First-principles data

DFT (r2SCAN) gives UFeAl (No. 38) a formation energy of -0.11 eV per atom. In experiments on UFeAl (P-62m), the formation enthalpy is -74.1 kJ/mol (high-temperature calorimetry).
DFT (PBEsol) predicts that InTaSe2 (No. 187) has a formation energy of -0.67 eV per atom.
DFT (r2SCAN) gives Al2SnTe (No. 122) a formation energy of -0.16 eV per atom.
hybrid DFT (HSE06) predicts that La7Cu16FeO32 (No. 5) has a formation energy of -1.56 eV per atom.
r²SCAN+rVV10 gives paraelectric barium aluminum oxide a formation energy of -3.36 eV per atom. Experimentally, BaAl2O4 (P63) has a formation enthalpy of -2324 kJ/mol, or -3.441 eV/atom (298 K, Kubaschewski's thermochemical tables).
hybrid DFT (HSE06) gives Tl2HgSnSe4 (No. 121) a formation energy of -0.42 eV per atom.
r²SCAN+rVV10 predicts that Pb2HfF8 (No. 12) has a formation energy of -3.26 eV per atom.
r²SCAN+rVV10 predicts that Ag2CdSiTe4 (I-42m) has a formation energy of -0.18 eV per atom.
DFT (r2SCAN) gives K4IrO5 (No. 79) a formation energy of -1.34 eV per atom.
DFT (r2SCAN) predicts that HfGa2 (No. 141) has a formation energy of -0.50 eV per atom.
DFT (r2SCAN) gives Si2Se (No. 59) a formation energy of -0.09 eV per atom.
r²SCAN+rVV10 gives ordered Bi2Se1.5S1.5 (No. 26) a formation energy of -0.44 eV per atom.
DFT (r2SCAN) predicts that Co14Cu (No. 136) has a formation energy of 0.09 eV per atom.
DFT (PBEsol) predicts that Sc3ZrO (No. 221) has a formation energy of -1.17 eV per atom.
HSEsol predicts that Cs2AgScBr6 (No. 225) has a formation energy of -1.70 eV per atom.
DFT (r2SCAN) predicts that Hf20Si12ON3 (P-31m) (no spin) has a formation energy of -1.15 eV per atom.